We ran r2SCAN+U on Fe6Na3O10 (space group P1) and found that its E_f is -1.69 eV per atom.
When Cu7Be4Zn3 (space group P4/mmm) is calculated with r²SCAN, the E_f is -0.11 eV per atom.
When Ca2Mn5O8 (space group I4/mmm) is calculated with r2SCAN+U, the E_f is -2.30 eV per atom.
When F6GaNi (space group P-1) is calculated with r2SCANh, the E_f is -2.47 eV per atom.
We ran r²SCAN on AsFeTi (space group P4/nmm) (no spin) and found that its E_f is -0.53 eV per atom.
When NbTa3Te2 (space group Pmma) is calculated with r2SCAN+rVV10, the E_f is -0.30 eV per atom.
We ran optB86b-vdW on HgGaI4 (space group P-1) and found that its E_f is -0.38 eV per atom.
We ran r2SCAN+rVV10 on diamminenickel(II) iodide (Ni(NH3)2I2) (space group P2/m) and found that its E_f is -0.46 eV per atom. As measured, Ni(NH3)2I2 (phase not stated) has a formation enthalpy of -0.33 eV/atom (single crystal).
We ran r²SCAN on Mg3O12Pd5 (space group Immm) and found that its E_f is -1.22 eV per atom.
When Sm3Tl5 (space group Cmmm) is calculated with r²SCAN, the E_f is -0.43 eV per atom.
We ran r²SCAN on CsNiZnP4 (space group I-4m2) and found that its E_f is -0.37 eV per atom.
We ran r2SCAN+rVV10 on molybdenum(IV) telluride (MoTe2) (space group P21/m) and found that its E_f is -0.29 eV per atom. In the lab, it shows a formation enthalpy of -84 kJ/mol (powder, 298.15 K, quoted from O'Hare and Hope).
We ran r2SCAN+rVV10 on NaSe5TlZr2 (space group P21/m) (no spin) and found that its E_f is -1.34 eV per atom.
We ran r²SCAN on BaMgSi (space group P-62m) and found that its E_f is -0.33 eV per atom.
When MgMoO6Se (space group P21212) is calculated with r2SCAN+U, the E_f is -1.84 eV per atom.
When Hf2Ni9Ti (space group R-3m) is calculated with r²SCAN, the E_f is -0.47 eV per atom.
When FeNa5O3 (space group Cmc21) is calculated with r²SCAN, the E_f is -1.28 eV per atom.
We ran r²SCAN on TiV(BO3)2 (space group R-3) and found that its E_f is -2.77 eV per atom.
When F11Ti2Tl3 (space group I4/mmm) is calculated with r²SCAN, the E_f is -3.09 eV per atom.
We ran r2SCAN+rVV10 on lead selenohypodiphosphate (Pb2P2Se6) (space group P-31c) and found that its E_f is -0.35 eV per atom.
We ran r²SCAN on Ag4Lu4O9 (space group Pm) and found that its E_f is -2.28 eV per atom.
When S6Si2Sn (space group Fdd2) is calculated with r2SCAN+rVV10, the E_f is -0.64 eV per atom.
When BaRuTeO6 (space group P312) is calculated with r²SCAN, the E_f is -1.71 eV per atom.
We ran r²SCAN on Ba3Ir4Sn4 (space group I-43m) and found that its E_f is -0.55 eV per atom.